DFT results

Q: What does N12 give for ordered In0.5Ga0.5P (space group Cmmm) (at a pressure of 6 GPa)?
A: The lowest optical phonon at the zone centre (negative if imaginary) is 37.55 cm⁻¹, the mean electronic relative permittivity is 8.857 and the long-wavelength refractive index (mean over directions) is 2.976.

Q: What does PET-OMAD-S (machine-learned potential) give for Ta3ZrW2 (space group P4/mmm) (+3% [001] uniaxial strain, lateral dimensions fixed) (remark: without LO-TO splitting)?
A: The highest zone-center phonon frequency is 171 cm⁻¹.

Task: estimate the DFT (PBEsol) result for CsRbNa2Ti2O6 (space group Amm2).
Answer: volume 15.2 Å³ per atom

Q: What does MS0 give for ScNb4Cu (space group P4/mmm)?
A: The volume is 17.6 Å³ per atom.

Q: What does optPBE-vdW give for LiThNTe (space group R-3m)?
A: The elastic Debye temperature is 270.1 K.

Task: estimate the r2SCAN+D3(BJ) result for Hf3Zr2S6Se4 (space group P3m1) (at 0.5 GPa).
Answer: lowest optical phonon at the zone centre (negative if imaginary) 14.16 cm⁻¹

Q: What does DFT (PBEsol) give for Zn6S3Se2Te (space group P3m1)?
A: The elastic constant C33 is 130.6 GPa, the elastic constant C44 is 24.07 GPa, the Poisson's ratio (Hill average) is 0.308, the longitudinal speed of sound in a polycrystal is 4.627 km/s, the transverse speed of sound in a polycrystal is 2.437 km/s and the elastic Debye temperature is 291.2 K.

Q: What does SevenNet-0 (machine-learned potential) give for RhPt (space group P4/mmm) (remark: without LO-TO splitting)?
A: The highest zone-center phonon frequency is 159 cm⁻¹.

Task: estimate the HSE06 hybrid DFT result for PbCdSn2Se4 (space group C2/m) (under biaxial strain of -1.5% in the (010) plane).
Answer: calculated band gap 0.71 eV

Q: What does optPBE-vdW give for HfZr2Al (space group P4/mmm) (remark: doubtful)?
A: The mean Fermi velocity is 2.837 10⁵ m/s.

Task: estimate the DFT (PBEsol) result for Mg2YNi2 (space group I4/mmm).
Answer: volume 17.9 Å³ per atom

Q: What does r2SCAN meta-GGA give for diplatinum silicide (space group I4/mmm) ([001] axis strained uniaxially by +1%)?
A: The resistivity at 300 K is 4.2 μΩ cm.
Experimentally, Pt2Si (I4/mmm) has a resistivity of 35.2 μΩ cm (film, 295 K, four-point probe).